DFT results

When K2NiF4-type dicalcium germanate (I4/mmm) is calculated with MACE-MPA-0 (machine-learned potential), the volume per atom is 12.1 Å^3/atom. As measured, Ca2GeO4 (Pnma) has a volume of 14.46 Å³/atom (295 K, diffraction).